r2SCAN+rVV10 run on Bi3InO6 (R-3) finished: shear modulus = 32 GPa, Young's modulus = 85 GPa
r²SCAN run on ordered Zr0.5Ti0.5Zn (P4/mmm), (110) surface finished: work function = 4.16 eV
r2SCAN+rVV10 run on orthorhombic Sb2Se3 (Pnma) finished: bulk modulus = 27 GPa; vs measured: bulk modulus 32.7 GPa (powder, pressure-volume equation of state)
r²SCAN run on BaMg4Ga2 (Cmmm) finished: calculated band gap = 0.00 eV
r2SCAN+D4 run on aluminum telluride (Al2Te3) (R-3m) finished: net magnetic moment = 0.00 μB/atom
r²SCAN run on Fe5Pd (Cmmm) finished: energy of the cheapest swap of two unlike atoms = -0.01 eV
HSE06 run on CdMn16Cr7O32 (P1) finished: volume = 11.0 Å³/atom
HSE06 run on SrLaPd (Cmcm) finished: calculated band gap = 0.00 eV
r²SCAN run on Ti3FeAs2 (P-4m2), He interstitial (He_i) finished: binding energy of one added He atom = -3.17 eV, volume that one added He atom takes up = 7.6 Å³, change of the cell's net moment with one He atom added = 0.00 μB
r2SCAN+rVV10 run on SrSn3Te4 (R-3m) finished: density = 5.95 g/cm³, energy above competing phases = 38 meV/atom, cohesive energy = 3.48 eV/atom
r²SCAN run on Ba2Ir3O9 (I23), neutral O vacancy finished: change of the net moment by a vacancy = 0.00 μB
r2SCAN+rVV10 run on Ta3Se4 (R-3), (10-11) surface finished: surface energy = 0.56 J/m2
band alignment in G0W0 (on r2SCAN's bands) run on LiCaP (Pnma), (210) surface (remark: about 1.7 eV more on a face of like energy) finished: barrier for electrons from InP by G0W0 at the most stable face = 2.18 eV
r²SCAN run on CsCuSe4 (P212121) finished: volume = 30.3 Å³/atom
r²SCAN run on CuInTeS (I212121) finished: density = 5.50 g/cm³, energy above competing phases = 49 meV/atom, cohesive energy = 3.33 eV/atom
r²SCAN run on UNi4Pt (F-43m), (110) surface (remark: on (110)) finished: barrier to splitting gaseous H2O in r2SCAN = 0.00 eV
r2SCAN+rVV10 run on strontium nitride bromide (Sr2NBr) (R-3m) finished: formation energy = -1.56 eV/atom
r2SCAN+rVV10 run on Ho3GaTe2 (Immm) (remark: 4f moments left out) finished: net magnetic moment = 0.00 μB/atom
r2SCAN+U run on Ca8La8Mn7Fe8TiO48 (P1) finished: bulk modulus = 186 GPa
HSE06 run on Hg3ZnS4 (I-42m) finished: calculated least direct gap = 1.01 eV
r²SCAN run on Li4Zr3S8 (R-3m) finished: density = 3.23 g/cm³, energy above competing phases = 69 meV/atom, cohesive energy = 4.81 eV/atom
r2SCAN+rVV10 run on AgCdAlTe3 (C2221) finished: net magnetic moment = 0.00 μB/atom
PBEsol run on YSi3 (I4/mmm) finished: shear modulus = 58 GPa, Young's modulus = 145 GPa
r2SCAN+U run on ZnNi8Co3(PO4)8 (P1) (remark: the magnetic order is undecided) finished: largest atomic moment = 2.61 μB, magnetisation = 0.06 T, lead of parallel spins over the best other order = -5 meV per magnetic atom
r²SCAN run on Ta2Nb2Ru (R-3m) finished: shear modulus = 87 GPa, Young's modulus = 232 GPa
r²SCAN run on ZnGa4As4S (R3m), (11-20) surface finished: adsorption energy of whole CH4 in r2SCAN = -0.09 eV
r2SCAN+rVV10 run on Ta8Zn (I4/mmm), (301) surface finished: surface energy = 2.83 J/m2
DD-RSH-CAM with spin-orbit coupling run on indium vanadate (InVO4) (I41/amd) finished: calculated band gap = 5.59 eV
r2SCAN+rVV10 run on K3V3O8 (P-3m1) finished: gain of a non-collinear order over the lowest collinear one = 0.6 meV per magnetic atom, gain of a non-collinear order with the crystal held = 1.0 meV per magnetic atom, gain of a non-coplanar order over the lowest flat or collinear one = 0.0 meV per magnetic atom, gain of the lowest order found, collinear or not, over the try's own = 0.6 meV per magnetic atom, angle between the nearest spins that lie on no one line = 120 °, net moment per magnetic atom with spins free to turn = 0.00 μB
r²SCAN run on Li5Cu2Si2 (P-3m1) finished: shear modulus = 46 GPa, Young's modulus = 104 GPa
r²SCAN run on Ba3Nb4O12 (P4/mmm), (100) surface finished: work function = 2.42 eV
r2SCAN+rVV10 run on AgPtAsS2 (Cmc21) finished: net magnetic moment = 0.00 μB/atom